At the G0W0 with spin-orbit coupling level, Bi4Ti3O12 (Aea2) shows a calculated VBM–CBM gap of 3.87 eV. Experimentally, it has a band gap of 3.33 eV (orthorhombic layered perovskite (Aurivillius), powder, UV-vis diffuse reflectance spectroscopy).

At the the Bethe-Salpeter equation (on r²SCAN's bands) level, Cs2Mg(SeO3)2 (R-3m) shows a total oscillator strength density of the lowest-lying bright exciton of 1.04 per nm³, a singlet–triplet energy gap ΔEST of 919.4 meV, an oscillator strength of the first bright exciton along its strongest polarization direction of 1.6 per nm³, a lowest singlet exciton binding energy from the Bethe–Salpeter equation of 1.619 eV, an energy offset ΔE of the lowest optically bright exciton from the lowest singlet state of 4 meV and an energy of the first non-dark singlet exciton relative to the lowest singlet of 4 meV.

According to a learned potential, quasi-harmonic to first order, on a structure that the potential relaxed and DFT didn't, Pt2AlSbO8 (Imm2) has a MLIP-predicted CLTE at T = 300 K, averaged over the three axes of 3.1 10⁻⁶/K, an average coefficient of linear thermal expansion between 300 and 1000 K from a machine-learned interatomic potential of 4.5 10⁻⁶/K, an average Grüneisen parameter at 300 K from a machine-learning potential of 0.84, a thermal pressure coefficient at 300 K from a machine-learning potential of 2.25 MPa/K, a linear thermal expansion coefficient along the a axis at 300 K from a machine-learning potential of 3.0 10⁻⁶/K and a linear thermal expansion coefficient along the b axis at 300 K from a machine-learned potential of 3.7 10⁻⁶/K.

At the r²SCAN+rVV10 level, PbSeO4 (P21/c) shows a net spin moment of 0.00 μB per atom.